{"compound": "L12 TiPd3", "measured": "TiPd3 (P63/mmc): formation enthalpy -260 kJ/mol", "method": "DFT (r2SCAN)", "enthalpy of formation [eV atom⁻¹]": -0.65}
{"compound": "Re3TeSe4", "space_group": "P-1", "method": "r2SCAN+rVV10", "enthalpy of formation [eV atom⁻¹]": -0.37}
{"compound": "EuCuSeF", "space_group": "P4/nmm", "method": "DFT (r2SCAN)", "enthalpy of formation [eV atom⁻¹]": -2.20}
{"compound": "LiOH", "space_group": "P42", "measured": "LiOH (tetragonal, P4/nmm): formation enthalpy -487.2 kJ/mol (298 K)", "method": "DFT (r2SCAN)", "enthalpy of formation [eV atom⁻¹]": -1.60}
{"compound": "cesium thorium iodide Cs2ThI6", "space_group": "Fm-3m", "method": "r2SCAN+rVV10", "enthalpy of formation [eV atom⁻¹]": -1.64}
{"compound": "Li2Ba2Ta3O10", "space_group": "I4/mmm", "system": "no spin", "method": "DFT (r2SCAN)", "enthalpy of formation [eV atom⁻¹]": -3.07}
{"compound": "Tm-Ni-In compound TmNi2In", "space_group": "Pmma", "method": "DFT (r2SCAN)", "enthalpy of formation [eV atom⁻¹]": -0.49}
{"compound": "Ba-Sc-Cu compound BaScCu4", "space_group": "P6/mmm", "method": "DFT (r2SCAN)", "enthalpy of formation [eV atom⁻¹]": -0.11}
{"compound": "Mg-Hf-Rh compound Mg2HfRh", "space_group": "P4/nmm", "method": "DFT-PBEsol", "enthalpy of formation [eV atom⁻¹]": -0.40}
{"compound": "CaIrO3-type sodium zinc fluoride", "measured": "NaZnF3 (Pnma): formation enthalpy -1344 kJ/mol (powder, 298 K, solution calorimetry in nitric acid)", "method": "DFT (r2SCAN)", "enthalpy of formation [eV atom⁻¹]": -2.76}
{"compound": "ordered PdGa0.5Al0.5", "space_group": "R-3", "method": "DFT (r2SCAN)", "enthalpy of formation [eV atom⁻¹]": -0.78}
{"compound": "zinc tin sulfide Zn2SnS4", "space_group": "I-4", "method": "r2SCAN+rVV10", "enthalpy of formation [eV atom⁻¹]": -0.73}
{"compound": "Ac-Ni compound AcNi", "space_group": "Cmcm", "method": "DFT (r2SCAN)", "enthalpy of formation [eV atom⁻¹]": -0.19}
{"compound": "D022 NbPd3", "space_group": "I4/mmm", "method": "DFT (r2SCAN)", "enthalpy of formation [eV atom⁻¹]": -0.44}
{"compound": "bismuth scandate", "space_group": "R-3", "method": "r2SCAN+D4", "enthalpy of formation [eV atom⁻¹]": -2.55}
{"compound": "ordered HfSiTe0.5S0.5", "space_group": "P4mm", "method": "r2SCAN+rVV10", "enthalpy of formation [eV atom⁻¹]": -1.02}